DFT results

* Cr3Ni2 (space group P4/mmm): MEAM (force field) elastic stiffness c44 144.2 GPa, Voigt-Reuss-Hill Poisson ratio ν_VRH 0.288, polycrystalline longitudinal sound velocity 6.386 km s⁻¹, polycrystalline transverse sound velocity 3.484 km s⁻¹, θD^el 512.7 K
* orthorhombic AlIn7Sb8 (space group Amm2, orthorhombic), -1% [010] uniaxial strain: GGA-PBEsol volume per atom 34 Å3/atom
* tetragonal AgNa2CsO2 (space group I4/mmm, tetragonal): GGA-PBEsol volume per atom 19 Å3/atom
* Am4AsP3 (space group Pm-3m): r²SCAN volume per atom 25 Å3/atom
* trigonal Ni3Co4Pt (space group P3m1, trigonal): PET-OMat-S (machine-learned potential) (remark: without LO-TO splitting) highest Γ-point phonon frequency 279 cm-1
* tetragonal In2Ga2P3As (space group I-4m2, tetragonal): HSE ΔEf -0.4 eV per atom
* rhombohedral TiAl2MnO6 (space group R3, rhombohedral): GGA-PBEsol (remark: not the ground state) elastic stiffness c44 90.36 GPa, highest spin moment of any atom 4.030 μ_B, Voigt-Reuss-Hill Poisson ratio ν_VRH 0.297, polycrystalline longitudinal sound velocity 8.754 km s⁻¹, polycrystalline transverse sound velocity 4.704 km s⁻¹, θD^el 739.8 K
* Sr2Al3GaSe8 (space group Pm), on the lattice of Ba2Al3GaSe8: GGA-PBEsol harmonic average of the effective mass of holes over crystal directions 0.700 m_0
* YB2C (space group Pmma): PBEsol+U density of electronic states g(E) within roughly 0.2 eV on either side of the Fermi level 0.243 states/eV per atom
* orthorhombic Ni3Rh5 (space group Cmmm, orthorhombic): MACE-MPA-0 (machine-learned potential) lowest q = 0 optical phonon frequency ν_opt (minus sign if imaginary) 85.58 cm-1
* hexagonal MoMnP2 (space group P6_3/mmc, hexagonal): PBEsol+DMFT largest long-lived d-shell local moment in the paramagnetic state 1.835 μ_B, max. instantaneous d moment 2.525 μ_B, quasiparticle mass renormalization 4.272
* monoclinic C2H3AuClN (space group P2_1/m, monoclinic), at p = 1 GPa: SevenNet-l3i5+D3(BJ) (machine-learned potential) (remark: without LO-TO splitting) highest Γ-point phonon frequency 3020 cm-1
* monoclinic In2F3 (space group C2/m, monoclinic), -0.75% (001) biaxial strain: r²SCAN volume per atom 18 Å3/atom
* orthorhombic SnTi3, at p = 8 GPa: GGA-PBEsol volume per atom 16 Å3/atom
* rhombohedral AlSc3Zn2O8 (space group R-3m, rhombohedral): rigid-ion Morse (force field) volume per atom 11 Å3/atom
* orthorhombic AlRhRu (space group Cmcm, orthorhombic), keeping the RuCoAl lattice: GGA-PBEsol average nearest-neighbour interatomic distance 2.468 Å, avg. NN distance at the Rh site (14 neighbors) 2.699 Å
* trigonal SnTlSbBr6 (space group P312, trigonal), -3.6% (0001) biaxial strain: GGA-PBEsol volume per atom 36 Å3/atom
* tetragonal PbPt2Pu2 (space group P4/mbm, tetragonal): r²SCAN density of electronic states g(E) within roughly 0.2 eV on either side of the Fermi level 0.933 states/eV per atom, electron spin polarization in an energy window around EF 58.31 %, highest spin moment of any atom 4.802 μ_B
* Pt3PdNi4 (space group P4mm): PET-OMat-S (machine-learned potential) lowest q = 0 optical phonon frequency ν_opt (minus sign if imaginary) 55.27 cm-1
* orthorhombic CuRu4Ta3 (space group Pmmm, orthorhombic): TASK density of electronic states g(E) within roughly 0.2 eV on either side of the Fermi level 0.276 states/eV per atom
* rhombohedral GaHf2N (space group R3m, rhombohedral): r²SCAN calculated electronic band gap 0.0 eV
* monoclinic Sc2GeSe4 (space group C2/m, monoclinic): GGA-PBEsol volume per atom 24 Å3/atom
* MnP-type WP (space group Pnma, orthorhombic): GGA-PBEsol θD^el 444.4 K; vs experiment: Debye temperature 472 K (single crystal, calorimetric, low-temperature specific heat)
* Hf3Si5Ge (space group C2): PET-MAD-S 1.6 (machine-learned potential) lowest q = 0 optical phonon frequency ν_opt (minus sign if imaginary) 98.69 cm-1
* hexagonal FeSi (space group P6_3/mmc, hexagonal), atoms initially in the NiAs-type arrangement: MACE-MPA-0 (machine-learned potential) relative energy vs. the P213 polymorph 137.2 meV atom⁻¹
* rhombohedral Zn3Hg2S2Te3 (space group R3m, rhombohedral), -1.5% [1-100] uniaxial strain: GGA-PBEsol volume per atom 27 Å3/atom
* hexagonal Ni7Hf (space group P-6m2, hexagonal): HSE (remark: doubtful: the cell isn't fully relaxed) density of electronic states g(E) within roughly 0.2 eV on either side of the Fermi level 0.315 states/eV per atom, electron spin polarization in an energy window around EF -23.78 %, highest spin moment of any atom 0.995 μ_B
* hexagonal Ga4Rh2Zr3 (space group P-6, hexagonal), at p = 4 GPa: rVV10 density of electronic states g(E) within roughly 0.2 eV on either side of the Fermi level 0.346 states/eV per atom
* Sr3W2N6 (space group I4/mmm): r²SCAN theoretical density 7.226 g/cc, average nearest-neighbour interatomic distance 2.119 Å, lattice constant a 3.956 Å, unit-cell edge length c 20.99 Å, Sr-site bond distance averaged over the first neighbor shell 2.672 Å
* cubic InIr7 (space group Fm-3m, cubic): HSEsol (remark: doubtful) density of electronic states g(E) within roughly 0.2 eV on either side of the Fermi level 0.430 states/eV per atom
* Bi3Se3O2 (space group I4/mmm), at 4 GPa: r²SCAN+D3(BJ) lattice constant a 3.972 Å, unit-cell edge length c 43.39 Å, theoretical density 8.691 g/cc, average nearest-neighbour interatomic distance 2.468 Å, shortest center-to-vertex distance in the O coordination polyhedron 2.342 Å, d_max from O to its first coordination shell 2.344 Å
* tetragonal Ag2RhSrF8 (space group I-4m2, tetragonal): r²SCAN electron spin polarization in an energy window around EF 88.23 %, highest spin moment of any atom 0.997 μ_B